First-principles data

DFT-r2SCAN gives Ga3Ge2 (P4/mbm) a ρ of 6.069 g/cm^3, a mean nearest-neighbour (NN) spacing of 2.676 Å, a unit-cell parameter a of 6.959 Å and a unit-cell edge length c of 4.005 Å.

DFT-r2SCAN gives CdNa2SiO4 (C222_1) (remark: doubtful) an orientationally averaged effective hole mass (harmonic average) of 3.217 m0.

DFT-PBEsol gives GaInZnO4 (R3m) (remark: without LO-TO splitting) a highest phonon wavenumber at q = 0 (without LO–TO splitting) of 626 cm^-1.

DFT-PBEsol predicts that AlY2InN4 (P3m1) (+1% biaxial strain in the (0001) plane, other dimensions held) has a strain energy Es of 2.576 meV per atom and an average in-plane stress (σxx + σyy)/2 (tensile > 0) of 2.805 GPa.

DFT-HSE06 gives InGaAsSb (P3m1) a theoretical electronic band gap of 0.26 eV.

Experimentally, AlCsO2 (Fd-3m) has a volume of 16.60 Å³/atom (diffraction). DFT (LDA) predicts that AlCsO2 (Fd-3m) has a cell volume per atom of 16.2 A^3/atom.

DFT (LDA) predicts that ordered Ga0.5Al0.5P (P3m1) (on the lattice of GaAlAs2) has a single-crystal elastic constant C33 of 135.3 GPa, a single-crystal elastic constant C44 of 40.00 GPa, a νH of 0.155, a speed of sound (longitudinal, polycrystalline) of 6.238 km s⁻¹, a vt (polycrystal) of 3.986 km s⁻¹ and a θD from elastic constants of 463.6 K.

DFT-PBEsol predicts that Mn3S2Se (I-4m2) (spins ferromagnetic) has a cell volume per atom of 21.8 A^3/atom.

SevenNet-0 (machine-learned potential) gives AgYOSe (R3m) (remark: without LO-TO splitting) a highest phonon wavenumber at q = 0 (without LO–TO splitting) of 290 cm^-1.

DFT-HSE06 predicts that ZrHfCa2O6 (Fm-3m) (on the lattice of Sr2HfZrO6) has a theoretical electronic band gap of 5.03 eV.

GW (G0W0 from PBE) predicts that GaCaLiP2 (I-4m2) has a theoretical electronic band gap of 1.18 eV.

DFT-PBE predicts that Pt2HgS3 (P-3m1) (on the lattice of Pt2HgSe3) has a DOS within ~0.4 eV of EF of 0.221 states/eV per atom.

rev-vdW-DF2 gives GaCuO2 (Cmc2_1) (+1.6% uniaxial strain along [001]) a longest Ga bond length in the first coordination shell of 1.986 Å and a mean strain normal to the load axis of -0.427 %.

DFT-PBEsol predicts that InTlNP (R3m) (at 3 GPa) has a unit-cell parameter a of 3.793 Å, a unit-cell edge length c of 19.41 Å, a ρ of 7.502 g/cm^3 and a mean nearest-neighbour (NN) spacing of 2.301 Å.

GFN1-xTB (tight binding) predicts that CaF2-type CoSi2 (+1.6% biaxial strain in the (001) plane) has a strain energy Es of 3.559 meV per atom and an average in-plane stress (σxx + σyy)/2 (tensile > 0) of 2.578 GPa.

In experiments on PbO (P4/nmm), the smallest direct gap is 2.84 eV (300 K, optical absorption). r2SCAN+D3(BJ) predicts that alpha-PbO (P4/nmm) has a theoretical direct band gap of 2.683 eV.

DFT-r2SCAN predicts that ordered Si0.5Sn0.5 (R-3m) (remark: doubtful: it includes the strain energy of another functional's geometry) has an E_form of 0.24 eV/atom.

PW91 predicts that cubic perovskite AlLaO3 has a me* of 0.57 m0.

MACE-MPA-0 (machine-learned potential) predicts that NiTiSi2 (P4/mmm) (+3% uniaxial strain along [001], other dimensions held) has a strain energy Es of 9.155 meV per atom and a longitudinal stress in uniaxial tension (+) or compression (−) of 7.713 GPa.

SCAN gives Al3Pd4Si (R3) a DOS within ~0.2 eV of EF of 0.196 states/eV per atom.

DFT-PBEsol predicts that ZrSe2 (P21/c) has a cell volume per atom of 22.7 A^3/atom.

GW (G0W0 from PBEsol) gives Ti2N2O (Cmc2_1) a theoretical electronic band gap of 3.47 eV.

optB88-vdW gives TaBiSr2O6 (R-3) (+1% biaxial strain in the (0001) plane) a strain energy Es of 2.590 meV per atom and an average in-plane stress (σxx + σyy)/2 (tensile > 0) of 2.693 GPa.

DFT-PBEsol gives VWHfC3 (P3m1) a DOS within ~0.2 eV of EF of 0.467 states/eV per atom.

DFT-PBEsol predicts that AlGaInN3 (P3m1) has a vt (polycrystal) of 3.783 km s⁻¹ and a θD from elastic constants of 543.3 K.

RPBE predicts that a sheet of WPt2Se6 (on the lattice of WPt2S6) (remark: doubtful: the average over energy may be far from the value at the Fermi level itself, and can even change the other way) has a DOS within ~0.2 eV of EF of 0.652 states/eV per atom.

HSE06@PBE gives a freestanding sheet of ordered W0.5Mo0.5Te2 an electron affinity (EA) of 3.27 eV.

When CdMnTe2 (alloy, F-43m) is measured, the band gap is 2.1 eV (293 K, optical absorption edge). DFT (LDA) gives CdMnTe2 (R3m) (remark: not the ground state) a theoretical electronic band gap of 0.00 eV.

DFT-PBE predicts that TaSc3O7 (C222_1) (+0.8% biaxial strain in the (010) plane) has a me* of 1.53 m0.

DFT-PBEsol gives LiCdSn (P63/mmc) a cell volume per atom of 21.8 A^3/atom.

GLLB-SC predicts that inverse spinel MgGa2O4 (Imma) (-1.6% uniaxial strain along [010]) (remark: doubtful) has an orientationally averaged effective hole mass (harmonic average) of 1.046 m0.

PET-OMat-S (machine-learned potential) predicts that Zn2Hg3MgTe6 (P3m1) has a softest optical mode frequency at q = 0 (negative if unstable) of 16.21 cm^-1.